Computed values

rhombohedral Rh₃Se₈ (R3̄) / PBE / volume: 21 Å³/atom; vs experiment: volume 19.29 Å³/atom (diffraction)
Al2CS (R3m), (11-20) surface, 10.4 Å film / PBEsol+D3(BJ) / electron affinity: 3.9 eV
P, Sb substituting for P in a sheet, under +0.8% of biaxial strain in its plane, 12.5% Sb / HSE06 / theoretical widest gap near the Fermi level: 1.494 eV / theoretical gap between filled and empty levels: 1.494 eV
monoclinic VRuO₄ (010) (P2₁/c), 4.7 Å thick film / PBE / density of states within about 0.2 eV of the Fermi level: 0.687 states/eV per atom
Cu15Al4 (P4/mmm), Li substituting for Cu (site 5 of 6), 6.67% Li / r²SCAN+rVV10 / density of states within about 0.4 eV of the Fermi level: 0.293 states/eV per atom
GaAlN2 (P3m1), (11-20) surface, 6.3 Å film / PBE+D3(BJ) (remark: doubtful: it includes the strain energy of another functional's geometry) / surface energy: 2.3 J/m2
monoclinic W₃S₅Se (Cm), sheet, 2 monolayers / HSE06 (remark: doubtful) / ionization energy: 5.3 eV
WIrO4 (P-421m) / PBE / energy of formation: -1.3 eV/atom